## V2Mn3Ga3 (P63/mcm, #193)
DFT (PBE) results
a: 7.376 Å
unit-cell parameter c: 4.975 Å

## Nb2Mo5 (Fmmm, #69), under uniaxial strain of -2% in the [100] direction
DFT (PBEsol) results
a: 3.100 Å
lattice parameter b: 4.520 Å
unit-cell parameter c: 31.44 Å
volumetric mass density: 10.04 g/cc
average nearest-neighbor distance ⟨dNN⟩: 2.694 Å
smallest first-neighbour distance of molybdenum: 2.667 Å

## Pb3SeTe2 (P-3m1, #164)
DFT (PBEsol) results
a: 4.475 Å
unit-cell parameter c: 10.96 Å
volumetric mass density: 8.352 g/cc
average nearest-neighbor distance ⟨dNN⟩: 3.141 Å

## TaWSe2Te2 (P3m1, #156), biaxial ε∥ = +0.75%, (0001) plane
PBE+D3(BJ) results
a: 3.453 Å
unit-cell parameter c: 26.41 Å
volumetric mass density: 9.475 g/cc
average nearest-neighbor distance ⟨dNN⟩: 2.650 Å
smallest first-neighbour distance of tungsten: 2.559 Å
maximum first-shell bond length around tungsten: 2.723 Å

## In3AlN4 (Pm), -2% uniaxial strain along [100]
DFT (r2SCAN) results
a: 5.446 Å
lattice parameter b: 3.436 Å
unit-cell parameter c: 6.007 Å
volumetric mass density: 6.315 g/cc
average nearest-neighbor distance ⟨dNN⟩: 2.016 Å
smallest first-neighbour distance of indium: 2.114 Å

## Cs2NaGdCl6 (Fm-3m, #225)
PBE+U results
a: 10.97 Å
experiment: a = 10.792 Å (X-ray powder diffraction)

## HfZrW2Cr2 (Imm2, #44)
DFT (PBEsol) results
a: 5.107 Å
lattice parameter b: 5.269 Å
unit-cell parameter c: 7.247 Å
volumetric mass density: 12.63 g/cc
average nearest-neighbor distance ⟨dNN⟩: 2.706 Å
smallest first-neighbour distance of tungsten: 2.577 Å

## InGa3S4 (P3m1, #156), biaxial ε∥ = +2%, (0001) plane
r²SCAN+D3(BJ) results
a: 3.715 Å
unit-cell parameter c: 15.57 Å
volumetric mass density: 4.035 g/cc
average nearest-neighbor distance ⟨dNN⟩: 2.398 Å
smallest first-neighbour distance of gallium: 2.366 Å
maximum first-shell bond length around gallium: 2.617 Å

## GaAlP2 (P3m1), +2.4% biaxial strain in the (11-20) plane
DFT (PBE) results
a: 3.942 Å
unit-cell parameter c: 6.543 Å
volumetric mass density: 3.047 g/cc
average nearest-neighbor distance ⟨dNN⟩: 2.397 Å
smallest first-neighbour distance of aluminum: 2.394 Å
maximum first-shell bond length around aluminum: 2.437 Å

## Cu2S (Fm-3m, #225)
DFT (PBEsol) results
a: 5.478 Å
volumetric mass density: 6.432 g/cc
average nearest-neighbor distance ⟨dNN⟩: 2.372 Å
experiment: a = 5.725 Å (high digenite, cubic), density = 5.6 g/cm³ (β, cubic CaF2 type)

## Ta2VC3 (Immm, #71)
DFT (PBEsol) results
a: 3.079 Å
lattice parameter b: 4.361 Å
unit-cell parameter c: 9.213 Å
volumetric mass density: 12.05 g/cc
average nearest-neighbor distance ⟨dNN⟩: 2.154 Å

## Y2Ge2Te5 (P-3m1), P-3m1 order with 29% unlike pairs
rVV10 results
a: 4.365 Å
unit-cell parameter c: 17.56 Å
volumetric mass density: 5.507 g/cc
average nearest-neighbor distance ⟨dNN⟩: 3.032 Å

## W3MoGeSi7 (Imm2, #44)
DFT (PBEsol) results
a: 4.551 Å
lattice parameter b: 9.104 Å
unit-cell parameter c: 7.867 Å
volumetric mass density: 9.341 g/cc
average nearest-neighbor distance ⟨dNN⟩: 2.588 Å

## ZrWSn2S8 (C2/m, #12)
DFT (r2SCAN) results
a: 12.67 Å
lattice parameter b: 7.440 Å
unit-cell parameter c: 7.149 Å
volumetric mass density: 4.525 g/cc
average nearest-neighbor distance ⟨dNN⟩: 2.482 Å
conventional unit cell angle β: 123.1 deg

## Ba3TaTi2O9 (P4/mmm, #123), under uniaxial strain of +1% in the [110] direction
DFT (PBE) results
a: 4.083 Å
unit-cell parameter c: 12.26 Å
volumetric mass density: 6.766 g/cc
average nearest-neighbor distance ⟨dNN⟩: 2.174 Å
smallest first-neighbour distance of barium: 2.795 Å
maximum first-shell bond length around barium: 2.993 Å

## ErMn2As2 (Cmcm, #63)
DFT (PBE) results
a: 4.062 Å
lattice parameter b: 6.938 Å
unit-cell parameter c: 14.45 Å